{"formula": "trigonal AlGa5As6", "sg": "No. 156", "xc": "HSE06+D3(BJ)", "calculated band gap [eV]": 1.42}
{"formula": "tetragonal ThSi2", "sg": "No. 141", "xc": "LDA", "mean density of states in a window of roughly ±0.2 eV centred on EF [states/eV per atom]": 0.714}
{"formula": "monoclinic VAg3O4", "case": "ε_biax = -1.5% in the (001) plane", "xc": "PBEsol", "mh* (harmonic average over directions) [m0]": 1.085, "E(ε) − E(0) [meV/atom]": 1.371, "average of the two in-plane principal stresses (tension taken as positive) [GPa]": -0.903}
{"formula": "monoclinic NbYO4", "sg": "No. 14", "lab value": "NbYO4 (monoclinic fergusonite, C2/c): band gap = 4.55 eV (powder, UV-vis diffuse reflectance)", "xc": "HSE06@PBE", "calculated band gap [eV]": 4.09}
{"formula": "GaAs", "lab value": "band gap = 1.4 eV (zincblende)", "xc": "GW (G0W0@PBE)", "calculated band gap [eV]": 0.99}
{"formula": "tetragonal TiAl2BaO6", "sg": "No. 123", "xc": "r²SCAN", "density [g/cm³]": 5.420, "average nearest-neighbor distance [Å]": 1.980, "cell parameter a [Å]": 3.727, "unit cell dimension c [Å]": 7.392, "⟨d⟩ from the Ti site to its 12 NNs [Å]": 2.495}
{"formula": "tetragonal In2CuAsS2", "sg": "No. 119", "xc": "PBE", "V/N [Å³ per atom]": 24.3}
{"formula": "orthorhombic ZrSi2O6", "sg": "No. 21", "xc": "SevenNet-0+D3(BJ) (machine-learned potential)", "V/N [Å³ per atom]": 17.5}
{"formula": "monoclinic Sn3PtS5Se3", "sg": "No. 6", "xc": "MACE-MPA-0+D3(BJ) (machine-learned potential)", "K0 [GPa]": 41}
{"formula": "elpasolite YLiCs2Cl6", "sg": "No. 225", "case": "uniaxial [001] strain of -1.6%", "lab value": "unstrained YLiCs2Cl6 (Fm-3m): refractive index = 1.81 (at 305 nm)", "xc": "PBE", "lowest zone-centre optic mode frequency (negative when imaginary) [cm⁻¹]": 39.30, "mean electronic dielectric constant ε∞": 2.883, "static refractive index n(0) averaged over directions": 1.698, "double refraction (ne − no)": 0.000}
{"formula": "TiN", "case": "keeping the ZrN lattice", "xc": "PBEsol", "mean density of states in a window of roughly ±0.2 eV centred on EF [states/eV per atom]": 0.593, "average Fermi velocity [10⁵ m/s]": 5.427}
{"formula": "ZrVN2", "sg": "P-3m1", "xc": "PBEsol", "V/N [Å³ per atom]": 10.3}
{"formula": "trigonal WTaSSe3", "sg": "No. 156", "xc": "PBE+D3(BJ)", "V/N [Å³ per atom]": 19.9}
{"formula": "Sn2GeSi", "sg": "Pmm2", "xc": "PBE+D3(BJ)", "V/N [Å³ per atom]": 28.0}
{"formula": "hexagonal PtLi", "sg": "No. 187", "xc": "WC", "ab-plane ρ × λ [10⁻¹⁶ Ω m²]": 7.185, "ρλ along the c-axis [10⁻¹⁶ Ω m²]": 32.11}
{"formula": "monoclinic CoMnTe2S2", "sg": "No. 6", "case": "ε_biax = +2.4% in the (001) plane", "xc": "PBE", "remark": "doubtful", "cell parameter a [Å]": 5.187, "b-axis lattice constant [Å]": 3.761, "unit cell dimension c [Å]": 5.980, "density [g/cm³]": 6.167, "average nearest-neighbor distance [Å]": 2.393, "shortest S nearest-neighbour distance [Å]": 2.292}
{"formula": "monoclinic ordered AlP0.5As0.5", "sg": "No. 8", "xc": "r²SCAN", "remark": "doubtful", "CBM effective mass [m0]": 0.32}
{"formula": "tetragonal Pd2BaPAs", "sg": "No. 123", "case": "ε_biax = +1% in the (001) plane", "xc": "PBEsol", "remark": "doubtful", "mean density of states in a window of roughly ±0.2 eV centred on EF [states/eV per atom]": 0.391}
{"formula": "orthorhombic RuAsP", "sg": "No. 31", "xc": "PBEsol", "lowest zone-centre optic mode frequency (negative when imaginary) [cm⁻¹]": 133.8}
{"formula": "trigonal Pb3S2Se", "sg": "No. 156", "xc": "PBE", "mh* (harmonic average over directions) [m0]": 0.620}
{"formula": "trigonal SnCl3", "sg": "No. 162", "xc": "rev-vdW-DF2", "enthalpy of formation [eV atom⁻¹]": -0.98}
{"formula": "orthorhombic MoHfN2", "sg": "No. 58", "case": "uniaxial [010] strain of +0.5%", "xc": "PBEsol", "cell parameter a [Å]": 5.023, "b-axis lattice constant [Å]": 5.764, "unit cell dimension c [Å]": 2.963, "density [g/cm³]": 11.71, "average nearest-neighbor distance [Å]": 2.219, "shortest N nearest-neighbour distance [Å]": 2.218}
{"formula": "BiSb3Te6", "sg": "Cm", "case": "+1% biaxial strain in the (100) plane", "xc": "PBE+D3(BJ)", "cell parameter a [Å]": 15.10, "b-axis lattice constant [Å]": 4.301, "unit cell dimension c [Å]": 9.767, "density [g/cm³]": 7.043, "average nearest-neighbor distance [Å]": 2.914, "shortest Sb nearest-neighbour distance [Å]": 2.873}
{"formula": "cubic ZnLa", "sg": "No. 221", "xc": "r²SCAN", "mean density of states in a window of roughly ±0.2 eV centred on EF [states/eV per atom]": 1.001, "average Fermi velocity [10⁵ m/s]": 4.143}